At the r2SCAN meta-GGA level, Re3 Sn2 Ta10 W5 (R3̄m, rhombohedral) shows a formation energy of -0.2 eV/atom.

According to r2SCAN meta-GGA, RbCdBr3 (P4/mbm) has a formation energy of -1.4 eV/atom. In experiments on RbCdBr3 (Pnma), the formation enthalpy is -727 kJ/mol (by solution calorimetry).

According to HSE06 hybrid DFT, Ag1 Bi1 O8 Se2 (I4̄, tetragonal) has a formation energy of -0.7 eV/atom.

According to r2SCAN meta-GGA, As1 S1 Y1 (P2₁/m, monoclinic) has a formation energy of -1.8 eV/atom.

According to r2SCAN meta-GGA, H5 K1 Na2 Zn1 (I4/mcm, tetragonal) has a formation energy of -0.3 eV/atom.

According to r2SCAN+rVV10, C1 S1 Ta1 (P3̄m1, trigonal) has a formation energy of -0.4 eV/atom.

At the r2SCAN meta-GGA level, Cs1 Na1 Se1 (P4/nmm, tetragonal) shows a formation energy of -1.3 eV/atom.

According to r2SCAN meta-GGA, Fe2 O6 U1 (P4₂/mnm, tetragonal) has a formation energy of -2.4 eV/atom.

According to r2SCAN meta-GGA, Ba3 Hf2 O9 Sn1 (Immm, orthorhombic) has a formation energy of -3.3 eV/atom.

At the r2SCAN meta-GGA level, F6 Li2 Zr1 (Fddd, orthorhombic) shows a formation energy of -3.6 eV/atom.

At the r2SCAN+D4 level, F6 Ge1 O1 S2 (P1, triclinic) shows a formation energy of -1.8 eV/atom.

According to r2SCAN meta-GGA, La1 Pt1 Zn1 (Pnma, orthorhombic) has a formation energy of -1.0 eV/atom.

According to r2SCAN+rVV10, Mn3Br8 (C2/m) has a formation energy of -1.0 eV/atom.

According to r2SCAN meta-GGA, F6 Hg1 Re1 (P4/m, tetragonal) has a formation energy of -2.0 eV/atom.

According to r2SCAN meta-GGA, B2 Eu1 Hf1 O6 (R3̄, rhombohedral) has a formation energy of -3.2 eV/atom.

According to r2SCAN+rVV10, Ag1 Cu2 Na1 O4 (C2/m, monoclinic) has a formation energy of -0.9 eV/atom.